DFT results

According to hybrid DFT (HSE06), alpha-NiMoO4 (C2/m) has a calculated maximum gap around the Fermi energy of 3.999 eV, a calculated E_gap (HOMO-LUMO) of 3.999 eV and a largest on-site spin moment of 1.717 μB. In the lab, it shows an optical gap of 2.81 eV (powder, UV-Vis diffuse reflectance) and an ordered moment of 1.62 μB (for Ni, 1.5 K, neutron powder diffraction). At the DFT (r2SCAN) level, the (110) RbUAuSe3 surface (Cmcm, no. 63) (7.9 Å film) shows a net spin moment of 0.33 μ_B/atom. At the DFT (LDA) level, Pd substituting for In in In2Si2O7 (C2/m) (1 in 6) shows a calculated maximum gap around the Fermi energy of 0.820 eV and a calculated E_gap (HOMO-LUMO) of 0.490 eV. At the vdW-DF3-opt2 level, the (100) CaPt2Ga2 surface (P4/nmm, no. 129) (4.1 Å film) (remark: doubtful: it includes the strain energy of another functional's geometry) shows an E_surf of 1.10 J m⁻². According to DFT-PBEsol, CrPd3Au (C2/c, no. 15) (remark: not the ground state) has a calculated bandgap energy of 0.00 eV. At the hybrid DFT (HSE06) level, Ba3FeNb2O9 (P-3m1, no. 164) shows a volume per atom of 13.7 Å^3/atom. According to DFT-PBEsol, a neutral arsenic-site vacancy (V_As) (next to 1 Al and 3 Ga) in GaAl2As3 (P3m1, no. 156) (24-atom cell) has an average outward breathing displacement of the defect's nearest neighbours of -0.203 Å and a largest atomic shift in the host crystal of 0.531 Å. At the DFT (r2SCAN) level, the (110) surface of Pd3Te2 (Cmcm) (3.7 Å film) shows a WF of 4.67 eV. At the DFT (r2SCAN) level, SiO2 (C2) shows a calculated maximum gap around the Fermi energy of 6.528 eV and a calculated E_gap (HOMO-LUMO) of 6.528 eV. In experiments on SiO2 (quartz, P3121), the band gap is 9.0 eV (approximate). At the hybrid DFT (HSE06) level, Ti2Co2Pd (P4/mbm) shows a density of states within about 0.2 eV of the Fermi energy of 0.680 states/eV per atom. At the hybrid DFT (HSE06) level, a neutral nitrogen-site vacancy (v_N) (site 1 of 6) in HfNb3V2N6 (P3m1, no. 156) (48-atom cell, from the pure elements) (remark: doubtful: it includes the strain energy of another functional's geometry) shows an E_f of 2.58 eV. According to DFT (LDA), 1T-VSe2 (P-3m1) has a density of states within about 0.4 eV of the Fermi energy of 0.724 states/eV per atom, a spin polarization near E_F of 18.08 % and a largest on-site spin moment of 0.816 μB. According to MS0, Nb substituting for Pt in PtTe2 (P-3m1) (16.7% Nb) has a density of states within about 0.4 eV of the Fermi energy of 0.347 states/eV per atom. According to HISS, the (110) Zr2RuZn surface (P4/mmm, no. 123) (11.5 Å film) has a WF of 4.26 eV. According to DFT (r2SCAN), a zirconium atom occupying a tantalum lattice site (Zr_Ta) (3-fold site) in Ta3AlC2 MAX phase (1 in 24) has an energy of substitution of -0.32 eV. According to HSE06+D3, a two-dimensional crystal of beta-As2Te3 (R-3m, no. 166) (1 layer) has an electron effective mass m* of 0.08 m0.